PBE0 predicts that SrMg<sub>3</sub>SiN<sub>4</sub> (I4<sub>1</sub>/a) has a unit-cell parameter a of 11.504 Å and a lattice constant c of 13.517 Å. As measured, SrMg3SiN4 (I41/a) has a = 11.495, c = 13.512 Å (293 K, diffraction).
BLYP predicts that NaCl-type ThN has a formation enthalpy of -1.52 eV atom⁻¹. In the lab, ThN (Fm-3m) shows a formation enthalpy of -391.2 kJ/mol, or -2.027 eV/atom (298 K).